Task: estimate the r2SCAN result for a neutral nitrogen-on-carbon antisite (N_C) in HfTi3CN3 (Pm-3m, cubic) (32-atom supercell).
Answer: density of states within about 0.4 eV of the Fermi energy 0.383 states/eV per atom

Q: What does PBEsol give for Ga2Ag3Au8 (Cmmm, orthorhombic)?
A: The E_form is -0.04 eV per atom.

Q: What does GFN1-xTB (tight binding) give for 2H-WSe2?
A: The hole effective mass m_h* harmonically averaged over directions is 1.083 m₀.
In experiments on WSe2 (monolayer, P63/mmc), the hole mass is 0.45 m_e (monolayer, temperature dependence of Shubnikov-de Haas oscillation amplitude).

Q: What does MACE-MPA-0 (machine-learned potential) give for MnScGe (Pnma, orthorhombic) (remark: not the ground state)?
A: The volume is 16.7 Å³ per atom.

Q: What does PBEsol give for Ag2Pd2CaSr (Imm2, orthorhombic)?
A: The B_0 is 82 GPa.

Task: estimate the r2SCAN result for a cadmium dopant on an aluminum site (Cd_Al) in AlIn5P4As2 (Pm, monoclinic) (sublattice concentration 1/4).
Answer: substitutional energy 1.66 eV

Task: estimate the rMS-RPBEl result for a neutral Si-on-Co antisite in ThCr2Si2-type LaCo2Si2 (I4/mmm) (25-atom cell).
Answer: density of states within about 0.4 eV of the Fermi energy 0.615 states/eV per atom

Q: What does HSE06 give for IrSc2Mg(1 1 0) surface (P4/mmm, tetragonal) (8.8 Å thick film) (remark: doubtful: it includes the strain energy of another functional's geometry)?
A: The specific surface energy is 1.18 J/m2.

Task: estimate the HSE06 result for Be substituting for Sn in Cu3Sn (P63/mmc) (1 in 6).
Answer: density of states within about 0.4 eV of the Fermi energy 0.231 states/eV per atom

Task: estimate the PBEsol result for a neutral titanium-on-cobalt antisite (Ti_Co) (8-fold site) in Al3Co4Ti2 (P-3m1, trigonal) (36-atom supercell).
Answer: density of states within about 0.4 eV of the Fermi energy 0.740 states/eV per atom, near-E_F spin polarization 2.31 %, net spin magnetization integrated over the cell 4.437 Bohr magnetons and largest local spin magnetic moment μ_spin 0.849 Bohr magnetons

Q: What does HSE12s give for Al2In3PSb4(11-20) surface (R3m, rhombohedral) (8.8 Å thick film) (remark: doubtful: it includes the strain energy of another functional's geometry)?
A: The specific surface energy is 0.50 J/m2.

Task: estimate the WC result for AgAuLa2Mg4(1 1 0) surface (Amm2, orthorhombic) (6.0 Å thick film).
Answer: work function 2.95 eV

Q: What does r2SCAN give for a neutral vacancy on the selenium sublattice (V_Se) (site 5 of 6) in Mo3TaSe6Te2 (P1, triclinic) (24-atom supercell)?
A: The density of states within about 0.4 eV of the Fermi energy is 0.145 states/eV per atom.

Q: What does MACE-MPA-0 (machine-learned potential) give for Ti2ZrHf6 (P6/mmm, hexagonal)?
A: The Hill shear modulus is 60.53 GPa, the modulus of elasticity (Hill average) is 156.3 GPa, the elastic tensor component C11 is 215.6 GPa, the elastic tensor component C12 is 92.77 GPa, the elastic tensor component C13 is 75.29 GPa and the elastic tensor component C33 is 206.1 GPa.

Task: estimate the PET-OMAD-S (machine-learned potential) result for Ca4ZnCdN4 (Cmmm).
Answer: polycrystalline shear wave velocity 3.163 km s⁻¹ and θ_D from elastic constants 415.1 K

Q: What does r2SCAN+rVV10 give for the neutral oxygen interstitial (O_i) in B2 PdCa (32-atom supercell)?
A: The density of states within about 0.4 eV of the Fermi energy is 0.318 states/eV per atom.